Calculated properties

Formula	Space group	System	Theory	Volume [Å3/atom]	measured
ordered In0.5Al0.5BP2	Pmm2, no. 25	-	HSE	17	-
CaMnF6	R-3, no. 148	ε_biax = +0.5% in the (0001) plane	HSE	16	-
NaRa2O6Br	Fm-3m, no. 225	ε_biax = -1.5% in the (001) plane	HSE	14	-
CaCl2 (calcium chloride)	R-3m, no. 166	-	r2SCAN+D3(BJ)	27	CaCl2 (Pnnm): volume = 28.09 Å³/atom (diffraction)
Zr2AgAl	P4/mmm, no. 123	uniaxial strain ∥ [110]: +0.5%	GGA-PBEsol	19	-
RbBiOTe	R3m, no. 160	-	GGA-PBEsol	26	-
ordered W1.5Mo1.5Al	Pmm2, no. 25	-	MACE-MPA-0 (machine-learned potential)	15	-
RhBiS	P2_13, no. 198	-	GGA-PBEsol	19	-
Au4CuSn3	Pmm2, no. 25	-	r²SCAN	21	-
ScZrRuCu	Imm2, no. 44	-	HSE	17	-
In4Al3P6As	R3m, no. 160	-	SCAN+rVV10	23	-
ScPt2Zn3	P6/mmm, no. 191	ε_biax = +1% in the (0001) plane	r2SCAN+D3(BJ)	16	-